We ran r²SCAN on thulium vanadate (I41/amd) (at a temperature of 600 K) and found that its lattice thermal conductivity along the a axis is 3.5 W/(m K), its b-direction phonon thermal conductivity kph is 3.5 W/(m K) and its c-axis lattice thermal conductivity is 4.4 W/(m K).

When La2GeI2 (R-3m) (at a temperature of 300 K) is calculated with r2SCAN+rVV10, the κph is 3.4 W/(m K), the lattice contribution to thermal conductivity in the isotopically pure limit is 3.4 W/(m K), the κ_lat (grain size 100 nm) is 2.3 W/(m K), the lattice heat diffusivity is 3.1 mm²/s, the isochoric heat capacity per unit volume is 1.08 MJ/(m³ K) and the heat-capacity-weighted anharmonic phonon linewidth as a percentage of frequency is 1.1.

We ran r²SCAN on Al2(Se2O5)(SeO3)2 (Pc) (at a temperature of 300 K) and found that its lattice thermal conductivity along the a axis is 3.8 W/(m K), its b-direction phonon thermal conductivity kph is 3.1 W/(m K) and its c-axis lattice thermal conductivity is 3.7 W/(m K).

When Sr2GaSiP (P21/m) (at 300 K) is calculated with r2SCAN+rVV10, the κph is 3.1 W/(m K), the lattice contribution to thermal conductivity in the isotopically pure limit is 3.1 W/(m K), the κ_lat (grain size 100 nm) is 2.1 W/(m K), the lattice heat diffusivity is 2.2 mm²/s, the isochoric heat capacity per unit volume is 1.40 MJ/(m³ K) and the heat-capacity-weighted anharmonic phonon linewidth as a percentage of frequency is 1.4.

When tetragonal PbTiO3 (P4mm) (at 300 K) is calculated with r²SCAN, the lattice thermal conductivity along the a axis is 6.7 W/(m K), the b-direction phonon thermal conductivity kph is 6.7 W/(m K) and the c-axis lattice thermal conductivity is 3.7 W/(m K). In the lab, PbTiO3 (P4mm) shows a thermal conductivity of 2 W/(m K) (single crystal) and a thermal conductivity of 5.03 W/(m K) (300 K).

When holmium(III) selenide (Fddd) (at a temperature of 600 K) is calculated with r2SCAN+rVV10, the lattice thermal conductivity along the a axis is 1.5 W/(m K), the b-direction phonon thermal conductivity kph is 1.4 W/(m K) and the c-axis lattice thermal conductivity is 1.4 W/(m K).

We ran r²SCAN on stannite CuZn2GaSe4 (I-42m) (at 600 K) and found that its κph is 4.2 W/(m K), its lattice contribution to thermal conductivity in the isotopically pure limit is 4.2 W/(m K), its κ_lat (grain size 100 nm) is 2.5 W/(m K), its lattice heat diffusivity is 2.3 mm²/s, its isochoric heat capacity per unit volume is 1.83 MJ/(m³ K) and its heat-capacity-weighted anharmonic phonon linewidth as a percentage of frequency is 3.5.

We ran r2SCAN+rVV10 on IrTe6Br3 (R-3c) (at 300 K) and found that its lattice thermal conductivity along the a axis is 0.49 W/(m K), its b-direction phonon thermal conductivity kph is 0.49 W/(m K) and its c-axis lattice thermal conductivity is 2.2 W/(m K).

We ran r²SCAN on GaAl3N4 (P-43m) (at a temperature of 300 K) and found that its κph is 120 W/(m K), its lattice contribution to thermal conductivity in the isotopically pure limit is 130 W/(m K), its κ_lat (grain size 100 nm) is 44 W/(m K), its lattice heat diffusivity is 51 mm²/s, its isochoric heat capacity per unit volume is 2.43 MJ/(m³ K) and its heat-capacity-weighted anharmonic phonon linewidth as a percentage of frequency is 0.25.

When AgNi2VS4 (P-42m) (at a temperature of 600 K) is calculated with r²SCAN, the lattice thermal conductivity along the a axis is 0.91 W/(m K), the b-direction phonon thermal conductivity kph is 0.91 W/(m K) and the c-axis lattice thermal conductivity is 0.66 W/(m K).

When BaPt(BO3)2 (R-3) (at 600 K) is calculated with r²SCAN, the κph is 3.6 W/(m K), the lattice contribution to thermal conductivity in the isotopically pure limit is 3.6 W/(m K), the κ_lat (grain size 100 nm) is 2.7 W/(m K), the lattice heat diffusivity is 1.3 mm²/s, the isochoric heat capacity per unit volume is 2.81 MJ/(m³ K) and the heat-capacity-weighted anharmonic phonon linewidth as a percentage of frequency is 3.0.

We ran r2SCAN+U on FeIn(AsO4)2 (I-4m2) (at a temperature of 300 K) and found that its lattice thermal conductivity along the a axis is 3.4 W/(m K), its b-direction phonon thermal conductivity kph is 3.4 W/(m K) and its c-axis lattice thermal conductivity is 3.3 W/(m K).

We ran r²SCAN on La2BiInO7 (Imma) (at a temperature of 600 K) and found that its κph is 2.6 W/(m K), its lattice contribution to thermal conductivity in the isotopically pure limit is 2.6 W/(m K), its κ_lat (grain size 100 nm) is 2.0 W/(m K), its lattice heat diffusivity is 0.98 mm²/s, its isochoric heat capacity per unit volume is 2.65 MJ/(m³ K) and its heat-capacity-weighted anharmonic phonon linewidth as a percentage of frequency is 6.3.

When calcium orthotellurate (P21/c) (at a temperature of 600 K) is calculated with r²SCAN, the lattice thermal conductivity along the a axis is 1.8 W/(m K), the b-direction phonon thermal conductivity kph is 2.0 W/(m K) and the c-axis lattice thermal conductivity is 1.9 W/(m K).

When cadmium oxide (P63/mmc) (at a temperature of 300 K) is calculated with r²SCAN, the κph is 15 W/(m K), the lattice contribution to thermal conductivity in the isotopically pure limit is 16 W/(m K), the κ_lat (grain size 100 nm) is 8.3 W/(m K), the lattice heat diffusivity is 6.5 mm²/s, the isochoric heat capacity per unit volume is 2.35 MJ/(m³ K) and the heat-capacity-weighted anharmonic phonon linewidth as a percentage of frequency is 3.2.

We ran r2SCAN+U on Mn4Nb2O9 (P-3c1) (at a temperature of 600 K) and found that its κph is 2.3 W/(m K), its lattice contribution to thermal conductivity in the isotopically pure limit is 2.3 W/(m K), its κ_lat (grain size 100 nm) is 2.1 W/(m K), its lattice heat diffusivity is 0.71 mm²/s, its isochoric heat capacity per unit volume is 3.32 MJ/(m³ K) and its heat-capacity-weighted anharmonic phonon linewidth as a percentage of frequency is 7.6.